Formula, Symmetry, Case, lab value, Theory, Remark, Ionization potential (IP) [eV]
wurtzite zinc oxide (10-10), P6_3mc, 11.2 Å thin film, ionisation energy 7.82 eV ((10-10) face), DFT-PBEsol, -, 5.8
Hg2MgS3 (11-20), P3m1, 8.2 Å thin film, -, WC, -, 5.9
Cs2SiF6 (cesium fluorosilicate), Fm-3m, "(110) surface, 9.4 Å thin film", -, DFT-PBEsol, -, 7.9
AgCu3O2 (110), Cmce, 8.7 Å thin film, -, DFT (LDA), -, 5.8
ordered Cd0.5Hg0.5S0.5Te0.5 (11-20), P3m1, 6.6 Å thin film, -, DFT (LDA), -, 5.8
AlN2Y (11-20), R-3m, 6.4 Å thin film, -, DFT (LDA), -, 3.6
ordered PtSe1.5Te0.5, P3m1, "atomically thin sheet, 1-layer", -, PBE+D3(BJ), doubtful, 5.0
Bi4Te3Se3, -, "neutral Te vacancy (3-fold site) in a sheet, 20-atom cell", -, DFT (r2SCAN), doubtful, 5.2
w-BN, P63mc, "(11-20) surface, 12.8 Å film", -, HSE06@PBE, -, 7.6
c-silicon (001), -, 21.7-Å-thick slab passivated with hydrogen, -, DFT-PBEsol, -, 4.8
PtSSe3Sn, -, atomically thin sheet, -, hybrid DFT (HSE06), -, 6.1
KS2Y (11-20), R-3m, 6.1 Å thin film, -, revPBE, -, 4.2
3R-molybdenum disulphide, R3m, "atomically thin sheet, 1-layer", "MoS2 (2H monolayer, P63/mmc): ionisation energy 6.02 eV (monolayer, UPS)", DFT (LDA), -, 6.2
Nb2O5 (niobium(V) oxide), Pmmn, "(010) surface, 19.3 Å thin film", Nb2O5 (phase not stated): ionisation energy 7.79 eV, r2SCAN+rVV10, -, 6.1
CdSiO3 (cadmium metasilicate), C2/m, "(100) surface, 20.2 Å thin film", -, DFT-PBE, -, 7.0
HfZrSe4, C2/m, "sheet, 2 layers", -, PBE+D3(BJ), -, 5.5